## Bi5 Sb1 Se1 Te8, 2D sheet, under an in-plane biaxial strain of +2%
MS2 results
ionization potential (IP): 5.4 eV

## Bi2 Fe2 Ni2 O9 (space group P21/c)
r2SCAN results
maximum local spin moment: 4.040 μB

## C1 Nb1 W1 (space group P3m1), uniaxially strained by -0.5% along [11-20]
r2SCAN results
electronic DOS in a window of about ±0.2 eV centered on the Fermi energy: 0.346 states/eV per atom
average band velocity magnitude at EF: 6.653 10⁵ m/s

## nickel
r2SCAN results
Debye temperature from elastic constants: 512.0 K
lab value: Debye temperature = 375 K (fcc, mean value)

## Mo1 O9 W2 (space group Cmmm), -4.5% biaxial strain parallel to (001), zero out-of-plane strain
PBEsol results
ΔE vs. the undeformed cell: 97.36 meV per atom
average in-plane normal stress (+ tensile, − compressive): -24.59 GPa

## CdCl2-type nickelous chloride, -2% (0001) biaxial strain
PET-OMat-S+D3(BJ) (machine-learned potential) results
remark: without LO-TO splitting
ω_max(Γ): 274 cm-1

## Al4 Ir1 Ni1 Pt2 (space group Pmm2)
LDA results
remark: doubtful: it includes the strain energy of another functional's geometry
E_form: -0.9 eV/atom

## 3R-moly disulfide (space group R3m), -1% (0001) biaxial strain
PBE+D3(BJ) results
direction-averaged hole mass mh (harmonic mean): 0.738 m_0
ΔE vs. the undeformed cell: 3.312 meV per atom
average in-plane normal stress (+ tensile, − compressive): -2.931 GPa
lab value: unstrained MoS2 (2H, P63/mmc): hole mass = 0.8 m_e (in the basal plane, 20 K, ARPES)

## Heusler Ru2FeSi, constrained to the Ru2GeSi lattice
r2SCAN results
average band velocity magnitude at EF: 4.089 10⁵ m/s
spin polarisation in the vicinity of the Fermi level: 69.54 %
maximum local spin moment: 3.218 μB
lab value: unstrained Ru2FeSi (Heusler, L21/B2, Fm-3m): ordered moment = 3.7 μB (for Fe, 4.2 K)

## Al1 Ga1 In1 O6 Sc1 (space group R3), -1.5% (0001) biaxial strain
PBE results
volume per atom: 11 Å^3/atom

## δ-molybdenum mononitride (space group P63mc), uniaxially strained by +2.4% along [0001]
PET-OMAD-S (machine-learned potential) results
ΔE vs. the undeformed cell: 8.865 meV per atom
uniaxial stress (tension positive): 11.73 GPa

## ordered Hf0.25Zr0.75O2 (space group I-42m)
PBEsol results
volume per atom: 11 Å^3/atom

## Sb3 Th5 (space group P63/mcm), 8 GPa
PBEsol results
volume per atom: 27 Å^3/atom

## ordered Sc0.5In0.5N (space group Cmmm)
SCAN results
remark: doubtful: it includes the strain energy of another functional's geometry
E_form: -1.0 eV/atom

## Co1 Cu2 (space group I4/mmm)
MACE-MPA-0 (machine-learned potential) results
volume per atom: 12 Å^3/atom

## Mo (space group Fm-3m)
PBE results
electronic DOS in a window of about ±0.2 eV centered on the Fermi energy: 1.319 states/eV per atom
average band velocity magnitude at EF: 5.244 10⁵ m/s